ScGe2 [Cmcm], +2% biaxial strain in the (001) plane, other dimensions held / mBEEF (remark: doubtful: the cell isn't fully relaxed) / theoretical energy band gap: 0.0 eV [experimental value: unstrained ScGe2 (Cmcm): band gap = 0 eV (a metal, no gap)]